ordered W0.5Mo0.5 [Cmmm, orthorhombic], biaxially strained by +1% in the (100) plane / r2SCAN (remark: doubtful: it includes the strain energy of another functional's geometry) / elastic strain energy: -1.711 meV per atom
Li3Zn4VO8 [C2/m, monoclinic] / PBE+U / net spin moment: 0.0 μB per atom
NbTi3Ge4Si4 [C2, monoclinic] / PBE (remark: doubtful: it includes the strain energy of another functional's geometry) / E_f: -0.5 eV per atom
tetragonal titanium dihydride / r2SCAN / V/N: 7 A^3/atom [measured: volume = 7.25 Å³/atom (diffraction)]
TlLi2CuO2 [I4mm] / AM05 / V/N: 13 A^3/atom
AuPS4 [I-4, tetragonal] / PET-OMAD-S (machine-learned potential) (remark: doubtful: it relaxed to a cell whose proportions differ from the given one's by over 8%) / K0: 25 GPa
GdScSi4 [I-4m2], on the lattice of GdYSi4 / PBEsol / mean nearest-neighbour (NN) spacing: 2.558 Å / ⟨d⟩ from the Sc site to its 12 NNs: 3.049 Å
thallous bromide [Pm-3m, cubic], with the lattice vectors of TlCl / PBEsol / ne − no: 0.000
Si3P4 [P6_3/m, hexagonal], 1.5 GPa / PBE / lattice constant a: 9.718 Å / c lattice constant: 3.657 Å / theoretical density: 2.311 g/cc / mean nearest-neighbour (NN) spacing: 2.242 Å / shortest Si nearest-neighbour distance: 2.240 Å / longest Si–neighbour distance in the first coordination sphere: 2.249 Å
Ga2AlN3 [Immm, orthorhombic] / r2SCAN / K0: 257 GPa
ZnAl [Cmmm, orthorhombic] / PBEsol / E_f: 0.1 eV per atom
indium(II) sulfide, 2D slab / PBE / electron affinity: 4.7 eV
ordered In0.5Ga0.5As0.5Sb0.5 [Pmm2, orthorhombic] / MACE-MPA-0 (machine-learned potential) / V/N: 30 A^3/atom
FeCoGa2 [P2_1, monoclinic] / PBEsol / net spin moment: 0.6 μB per atom
B1 lead(II) selenide / GW (G₀W₀@PBE) / calculated electronic band gap: 0.6 eV [measured: band gap = 0.27 eV (halite)]
Ba2CuSe3 [P-6, hexagonal], 4.5 GPa / r2SCAN+SOC (remark: doubtful: the average over energy may be far from the value at the Fermi level itself, and can even change the other way) / mean density of states in a window of roughly ±0.2 eV centred on EF: 0.955 states/eV per atom